Computed values

[HSE12] CdZn2STe2 (space group P3m1, #156), neutral antisite tellurium on the sulfur sublattice, supercell of 24 atoms: calculated largest gap near EF = 2.111 eV, calculated occupied-unoccupied gap = 2.111 eV
[HSE06] Sn6SiO8 (space group F-43m, #216): calculated largest gap near EF = 2.250 eV, calculated occupied-unoccupied gap = 2.250 eV
[r2SCAN0] tetragonal BaO2 (space group I4/mmm), Sc substituting for Ba, 8.33% Sc: calculated largest gap near EF = 3.895 eV, calculated occupied-unoccupied gap = 3.895 eV, total spin moment per cell = 1 μB, maximum site-projected spin moment = 0.745 μB
[HSE06] Ga3Al3As4Sb2 (space group P3m1): calculated largest gap near EF = 0.594 eV, calculated occupied-unoccupied gap = 0.594 eV
[r²SCAN] Cu2ZnSiSe4 (space group Pmn21), C substituting for Si, 1 in 4: calculated largest gap near EF = 0.643 eV, calculated occupied-unoccupied gap = 0.643 eV; vs experiment: undoped Cu2ZnSiSe4 (wurtz-stannite, Pmn21): band gap 2.2 eV (indirect, E parallel to c, extrapolated to 0 K)
[r²SCAN] BeV2O6 (space group C2, #5), nitrogen-for-oxygen substitution (site 3 of 3), dopant: N, 2.78%: calculated largest gap near EF = 1.585 eV, calculated occupied-unoccupied gap = 1.585 eV
[r²SCAN] CsPbBr3 (space group R-3c, #167), bismuth-for-lead substitution, 1/6 substitution: calculated largest gap near EF = 1.957 eV, calculated occupied-unoccupied gap = 0.000 eV
[HSE06] wolframite-type NiMoO4 (space group P2/c), Fe substituting for Ni, 1 in 4 (remark: not the ground state): calculated largest gap near EF = 1.206 eV, calculated occupied-unoccupied gap = 0.871 eV, total spin moment per cell = 10 μB, maximum site-projected spin moment = 3.513 μB; vs experiment: undoped NiMoO4 (P2/c): band gap 1.7 eV (polycrystal, 295 K, optical reflectance edge)
[HSE06] Ca4PAsBr2 (space group P2/m, #10), neutral vacancy on the calcium sublattice (next to 1 As, 3 Br and 2 P), supercell of 32 atoms: calculated largest gap near EF = 1.452 eV, calculated occupied-unoccupied gap = 0.719 eV, total spin moment per cell = 2 μB, maximum site-projected spin moment = 0.239 μB
[HSE06] CdZn3O4 (space group Pm, #6), indium-for-cadmium substitution (site 2 of 2), 1/4 substitution: calculated largest gap near EF = 1.355 eV, calculated occupied-unoccupied gap = 0.000 eV; vs experiment: CdZn3O4 (alloy, P63mc): band gap 2.46 eV (film, near-band-edge luminescence)
[DD-r2SCANH] Sn2GeSi2 (space group P1, #1), neutral antisite tin on the germanium sublattice (next to 2 Si and 2 Sn), supercell of 30 atoms: calculated largest gap near EF = 0.804 eV, calculated occupied-unoccupied gap = 0.804 eV
[HSE06] chalcopyrite CuInS2, gallium-for-indium substitution, dopant: Ga, 10%: calculated largest gap near EF = 1.360 eV, calculated occupied-unoccupied gap = 1.360 eV; vs experiment: undoped CuInS2 (chalcopyrite, I-42d): band gap 1.54 eV
[LDA] Cs2AsBr5 (space group I4mm, #107): calculated largest gap near EF = 2.534 eV, calculated occupied-unoccupied gap = 2.534 eV
[TASK] CdSnSiO5 (space group C2/c, #15), neutral vacancy on the cadmium sublattice, supercell of 48 atoms: calculated largest gap near EF = 3.248 eV, calculated occupied-unoccupied gap = 0.381 eV
[HSE06+D3(BJ)] In5Ga3Se4S4 (space group P3m1, #156), neutral vacancy on the indium sublattice (site 1 of 5), supercell of 48 atoms: calculated largest gap near EF = 0.811 eV
[GFN1-xTB (tight binding)] Ge5Si (space group C2, #5): calculated largest gap near EF = 0.576 eV, calculated occupied-unoccupied gap = 0.576 eV
[HSE06+D3(BJ)] Sn2Pt2S5Se3 (space group Pm), neutral S vacancy (site 5 of 5), 24-atom cell: calculated largest gap near EF = 0.459 eV, calculated occupied-unoccupied gap = 0.443 eV
[GGA-PBEsol] Rb4Sn2Te9I (space group Cm, #8), near configuration: calculated largest gap near EF = 0.247 eV, calculated occupied-unoccupied gap = 0.247 eV
[TM] CsRb3Cd2Sn2 (space group Pm), neutral Sn vacancy (8-fold site), 32-atom cell: calculated largest gap near EF = 0.246 eV, calculated occupied-unoccupied gap = 0.000 eV
[HSE06] Al8AsSb7 (space group P3m1, #156): calculated largest gap near EF = 0.912 eV, calculated occupied-unoccupied gap = 0.912 eV
[HSE06] LaBi2AlO6 (space group R3, #146), neutral vacancy on the oxygen sublattice (3-fold site), supercell of 30 atoms: calculated largest gap near EF = 1.387 eV, calculated occupied-unoccupied gap = 1.192 eV
[HSE06] HgZnS2 (space group Pmc21, #26), aluminum-for-zinc substitution, 1/8 substitution: calculated largest gap near EF = 1.529 eV, calculated occupied-unoccupied gap = 0.000 eV
[revPBE0] γ-Li3PS4, nitrogen-for-sulfur substitution (site 2 of 3), 1/16 substitution (remark: doubtful): calculated largest gap near EF = 2.346 eV
[HSE06] CaLu2O4 (space group Cmcm), Y substituting for Ca, 1 in 4: calculated largest gap near EF = 4.254 eV, calculated occupied-unoccupied gap = 0.000 eV
[GGA-PBEsol] Mg2Cd2Se3Te (space group Cm), Tl substituting for Cd (next to 4 Se), 1 in 8 (remark: doubtful: the moment doesn't fit the electron count, so bands are partly filled on this k-mesh): calculated largest gap near EF = 0.722 eV, calculated occupied-unoccupied gap = 0.000 eV
[HSE06] KCrS2O8 (space group P-3, #147), nitrogen-for-oxygen substitution (4-fold site), 1/24 substitution (remark: doubtful): calculated largest gap near EF = 2.334 eV, calculated occupied-unoccupied gap = 1.865 eV, total spin moment per cell = 8 μB, maximum site-projected spin moment = 2.849 μB
[HSE06] CaZn3F8 (space group Cm, #8), neutral vacancy on the fluorine sublattice (site 5 of 8), supercell of 36 atoms: calculated largest gap near EF = 5.887 eV, calculated occupied-unoccupied gap = 0.000 eV
[GGA-PBEsol] In2PbMnCl6 (space group R-3, #148), neutral vacancy on the indium sublattice, supercell of 30 atoms: calculated largest gap near EF = 1.277 eV, calculated occupied-unoccupied gap = 0.000 eV
[DD-RSH-CAM+SOC] Ti2Sn3S10 (space group P-3m1), neutral S vacancy (site 2 of 5), 45-atom cell: calculated largest gap near EF = 1.067 eV, calculated occupied-unoccupied gap = 1.067 eV
[r²SCAN] AlB4N5 (space group Imm2, #44), neutral vacancy on the aluminum sublattice, supercell of 50 atoms: calculated largest gap near EF = 2.232 eV, calculated occupied-unoccupied gap = 0.323 eV
[SOGGA] Ca3BPO3 (space group P63/mmc), neutral P-on-B antisite, 48-atom cell: calculated largest gap near EF = 2.292 eV, calculated occupied-unoccupied gap = 2.292 eV
[HISS] Si2Se, bismuth-for-selenium substitution in a sheet, 1/16 substitution: calculated largest gap near EF = 0.870 eV, calculated occupied-unoccupied gap = 0.870 eV, total spin moment per cell = 1 μB, maximum site-projected spin moment = 0.333 μB